Simulation summary

Calculations on KMnO2 (Cmcm) with r2SCAN+rVV10 yield a bulk elastic modulus of 44 GPa.

Calculations on Gd2Mg3Au5 (I4/m) with GGA-PBE yield a bulk elastic modulus of 78 GPa.

Calculations on LaNiZn (Pnma) with GGA-PBE yield a bulk elastic modulus of 67 GPa.

Calculations on GdPt5 (P6/mmm) with GGA-PBE yield a bulk elastic modulus of 185 GPa.

With r2SCAN+rVV10, we obtain for Tl2HgSnTe4 (I-42m) a bulk elastic modulus of 27 GPa.

With r²SCAN, we obtain for La3RhAu4Zn (Amm2) a bulk elastic modulus of 78 GPa.

Calculations on WNi2Ir4Ga (P4/mmm) with r²SCAN yield a bulk elastic modulus of 294 GPa.

Calculations on Zr3Cu4Si4 (Immm) with r²SCAN yield a bulk elastic modulus of 156 GPa.

Calculations on wurtzite ZnS (P63mc) with r²SCAN yield a bulk elastic modulus of 78 GPa. In the lab, ZnS (P63mc) shows a bulk modulus of 76 GPa (single crystal).

Calculations on Mg3ZnO3F2 (P3m1) with r2SCAN+rVV10 yield a bulk elastic modulus of 80 GPa.

With GGA-PBE, we obtain for Ce2Co5B2 (R-3m) a bulk elastic modulus of 172 GPa.

Calculations on Y2Au5In (R-3m) with r²SCAN yield a bulk elastic modulus of 106 GPa.

Calculations on ScFe2Si2 (I4/mmm) with r²SCAN yield a bulk elastic modulus of 133 GPa.

Calculations on RbVO2F (Pmm2) with r2SCAN+rVV10 yield a bulk elastic modulus of 65 GPa.

With r²SCAN, we obtain for GdGa2 (P6/mmm) a bulk elastic modulus of 80 GPa.

With r²SCAN, we obtain for Fe2VAl (Fm-3m) a bulk elastic modulus of 239 GPa.

With r2SCAN+rVV10, we obtain for KAl(SO4)2 (P-3) a bulk elastic modulus of 36 GPa.

With r2SCAN+rVV10, we obtain for RbPtAuSe2 (Cmcm) a bulk elastic modulus of 34 GPa.

Calculations on TlRh2SbO6 (C2/m) with r2SCAN+rVV10 yield a bulk elastic modulus of 69 GPa.

Calculations on ThRhAs (F-43m) with r2SCAN+rVV10 yield a bulk elastic modulus of 133 GPa.

With r²SCAN, we obtain for Ba5P2Br4 (C2/m) a bulk elastic modulus of 18 GPa.

Calculations on NiAs-type VS with GGA-PBE yield a bulk elastic modulus of 165 GPa.

Calculations on LuZr4Pb3Se (P-31m) with r²SCAN yield a bulk elastic modulus of 100 GPa.

With GGA-PBE, we obtain for alpha-LiNH2 (I-4) a bulk elastic modulus of 24 GPa.

With r²SCAN, we obtain for 2H-YCuO2 (P63/mmc) a bulk elastic modulus of 128 GPa.

With GGA-PBE, we obtain for Sc2Cu2Be15 (R-3m) a bulk elastic modulus of 116 GPa.

Calculations on BaBeSi (P63/mmc) with r2SCAN+rVV10 yield a bulk elastic modulus of 51 GPa.

With r2SCAN+rVV10, we obtain for CuPN2 (I-42d) a bulk elastic modulus of 228 GPa.

Calculations on KBaAu3Sb2 (R-3m) with r2SCAN+rVV10 yield a bulk elastic modulus of 29 GPa.

With r²SCAN, we obtain for Na2Te (Fm-3m) a bulk elastic modulus of 21 GPa.

With GGA-PBE, we obtain for ZrPdSb (Pnma) a bulk elastic modulus of 130 GPa.

Calculations on BP3N6 (P21) with r²SCAN yield a bulk elastic modulus of 201 GPa.